Simulation summary

* spinel cadmium indate [Fd-3m, No. 227]: r²SCAN+rVV10 V/N 14 A^3/atom; vs experimental value: volume = 13.75 Å³/atom (diffraction)
* V3AsO [Cmcm, No. 63]: r2SCAN meta-GGA largest atomic magnetic moment 1.62 μB, μ_0M_s 0.00 T, magnitude of the spin polarization at the Fermi level 0.00 %